DFT results

compound	symmetry	system	theory	remark	result	observed
half-Heusler NiDySb	-	-	DFT-PBE	-	density of states within about 0.2 eV of the Fermi level 2.585 states/eV per atom; mean Fermi velocity 0.397 10⁵ m/s; spin polarisation near the Fermi level -95.14 %; largest spin moment on one atom 4.809 μB	-
selenium	No. 152	+2.4% biaxial strain parallel to (0001), zero out-of-plane strain	revPBE+D3(BJ)	-	energy relative to the unstrained cell 4.562 meV/atom; mean in-plane stress, positive in tension 1.203 GPa	-
SiGeO4	No. 14	+1.5% (001) biaxial strain	HSE06@PBE	-	calculated smallest direct gap 4.864 eV	-
TiMoN2	P-6m2	+1.5% uniaxial strain along [0001], other dimensions held	DFT (LDA)	-	density of states within about 0.2 eV of the Fermi level 0.448 states/eV per atom	-
Ga2TeSe	No. 164	-	PBE+D3(BJ)	without LO-TO splitting	top optical phonon 294 cm⁻¹	-
Zn3HgSe2Te2	No. 25	-1% (001) biaxial strain	PET-OMat-S (machine-learned potential)	-	energy relative to the unstrained cell 0.995 meV/atom; mean in-plane stress, positive in tension -0.570 GPa	-
GaIn2LuO6	No. 187	using the ScIn2GaO6 cell parameters	hybrid DFT (HSE06)	-	calculated smallest direct gap 3.483 eV	-
LuNi4Sn	F-43m	+1% biaxial strain in the (001) plane	CHGNet 0.3.0 (machine-learned potential)	-	energy relative to the unstrained cell 0.757 meV/atom; mean in-plane stress, positive in tension 0.918 GPa	-
In2GaAlO6	R3	-	SevenNet-0 (machine-learned potential)	-	bulk modulus 173 GPa	-
Cd4ZnSe5	Imm2	-	DFT (r2SCAN)	-	mean electron mass 0.10 electron masses	-
BiTlCs2Cl6	No. 225	using the Cs2TlBiBr6 cell parameters	DFT-PBE	-	mean distance to the nearest neighbour 3.122 Å; mean distance from the Cl site to its 2 nearest neighbours 3.024 Å	-
WNi3O6	No. 146	-	DFT-PBEsol	-	volume 9.9 Å³ per atom	-
B2 ruthenium aluminide	No. 221	-	DFT (r2SCAN)	-	density of states within about 0.2 eV of the Fermi level 0.766 states/eV per atom; mean Fermi velocity 5.745 10⁵ m/s	-
PtMnFeO4	Imma	-	DFT (r2SCAN)	-	largest spin moment on one atom 4.430 μB	-
GeBi4Te7	No. 164	+1% (0001) biaxial strain	rev-vdW-DF2	-	lattice constant a 4.432 Å; lattice constant c 23.68 Å; density 7.430 g/cm³; mean distance to the nearest neighbour 3.091 Å; shortest distance from Ge to its first shell of neighbours 3.035 Å; longest distance from Ge to its first shell of neighbours 3.035 Å	unstrained GeBi4Te7 (hexagonal, P-3m1): density 7.61 g/cm³; unstrained GeBi4Te7 (trigonal, P-3m1): a = 4.348 Å
tetragonal lead titanate	-	-	DFT-PBEsol	-	energy of formation -2.42 eV per atom	formation enthalpy -286.5 kcal/mol (distorted CaTiO3 type, 298 K)
ZnB2CSi	Pmn21	at 4.5 GPa	DFT (LDA)	-	density of states within about 0.2 eV of the Fermi level 0.147 states/eV per atom	-
Co8Nb3Ta	No. 156	spin polarisation off	DFT-PBEsol	-	volume 12.2 Å³ per atom	-
GaInCu2O4	No. 164	-	r²SCAN+D3(BJ)	-	shear modulus (Hill average) 46.83 GPa; Young's modulus (Hill average) 127.7 GPa; elastic constant C11 205.8 GPa; elastic constant C12 93.01 GPa; elastic constant C13 114.2 GPa	-
Ge5S4Se6	No. 164	+3.6% (0001) biaxial strain	vdW-DF-C09	-	density of states within about 0.4 eV of the Fermi level 0.336 states/eV per atom; energy relative to the unstrained cell 16.09 meV/atom; mean in-plane stress, positive in tension 2.944 GPa	-
ZrHfC2O8	No. 119	pressure: 6 GPa	DFT-PBE	-	mean electron mass 1.62 electron masses	-
CrBiO2F2	No. 15	-	PBE+U	-	largest spin moment on one atom 2.900 μB	-
TiAg2Cs2Se4	No. 132	-	DFT-PBEsol	-	hole mass (harmonic mean over directions) 0.488 m_e; shear modulus (Hill average) 13.88 GPa; Young's modulus (Hill average) 35.32 GPa; elastic constant C11 53.32 GPa; elastic constant C12 14.29 GPa	-
TaPF	No. 65	-	DFT-PBEsol	-	volume 15.9 Å³ per atom	-
Ga4Se3S	No. 156	-	HSE06@PBE	-	calculated band gap 1.67 eV	-
aluminum niobate	No. 2	-	DFT (LDA)	doubtful: it includes the strain energy of another functional's geometry	energy of formation -3.13 eV per atom	-
Mo2Ta2S7Se	No. 156	-	PBE+D3(BJ)	-	density of states within about 0.4 eV of the Fermi level 0.325 states/eV per atom	-
titanium dibromide	-	two-dimensional crystal, using the ZrBr2 cell parameters	hybrid DFT (HSE06)	-	ionization potential 4.96 eV	-
NaAgHI	No. 99	-	DFT-PBE	-	volume 24.3 Å³ per atom	-
layered hexagonal AlN	P63/mmc	-2.4% uniaxial strain along [0001]	DFT-PBE	-	calculated smallest direct gap 3.441 eV	AlN (F-43m): smallest direct gap 5.93 eV (film, spectroscopic ellipsometry)
Al4Ni3	No. 12	uniaxial ε_[001] = +1%, ε⊥ = 0	DFT (LDA)	-	density of states within about 0.2 eV of the Fermi level 0.475 states/eV per atom	-
Al2GaInSc2N6	No. 5	pressure: 8 GPa	DFT-PBEsol	-	lattice constant a 5.285 Å; lattice constant b 9.061 Å; lattice constant c 5.281 Å; density 5.763 g/cm³; mean distance to the nearest neighbour 2.069 Å; shortest distance from Ga to its first shell of neighbours 2.066 Å	-